First-principles data

When KMg4PAs2 (space group P4/mmm) is calculated with optPBE-vdW (remark: without LO-TO splitting), the ω_max(Γ) is 317 cm^-1.
When BaAu2GaGe (space group I-4m2) (-2.25% biaxial strain in the (110) plane) is calculated with HSE06 hybrid DFT (remark: without LO-TO splitting), the ω_max(Γ) is 173 cm^-1.
We ran DFT (PBEsol) on CaInP (space group P3m1) (remark: without LO-TO splitting) and found that its ω_max(Γ) is 259 cm^-1.
We ran HSE06 hybrid DFT on BaCoPtP2 (space group I-4m2) (on the lattice of BaCoNiP2) (remark: doubtful; without LO-TO splitting) and found that its ω_max(Γ) is 357 cm^-1.
When PbSnSe2 (space group P4/mmm) is calculated with BEEF-vdW (remark: without LO-TO splitting), the ω_max(Γ) is 85 cm^-1.
We ran DFT (PBEsol) on nine-layer rhombohedral BaRuO3 (-1.2% uniaxial strain along [11-20]) (remark: without LO-TO splitting) and found that its ω_max(Γ) is 683 cm^-1. In the lab, unstrained BaRuO3 (9-layer polytype, R-3m) shows a highest zone-centre phonon of 625 cm⁻¹ (single crystal, 300 K, Raman scattering).
When CsRbGeCl4 (space group I4mm) (-1% uniaxial strain along [110]) is calculated with PET-MAD-S 1.6 (machine-learned potential) (remark: without LO-TO splitting), the ω_max(Γ) is 200 cm^-1.
We ran r2SCAN meta-GGA on SrPtPdZn (space group R3m) (remark: without LO-TO splitting) and found that its ω_max(Γ) is 209 cm^-1.
We ran PET-MAD-S 1.6 (machine-learned potential) on CaMg5As4 (space group P-3m1) (remark: without LO-TO splitting) and found that its ω_max(Γ) is 289 cm^-1.
We ran DFT (PBEsol) on Ag2HgPbTe4 (space group I-42m) (remark: without LO-TO splitting) and found that its ω_max(Γ) is 147 cm^-1.
When Au3CuAg2 (space group C2/m) is calculated with HSE06 hybrid DFT (remark: without LO-TO splitting), the ω_max(Γ) is 161 cm^-1.
When Mg2AgInSe4 (space group I-42m) (at 4 GPa) is calculated with DFT (PBEsol) (remark: without LO-TO splitting), the ω_max(Γ) is 314 cm^-1.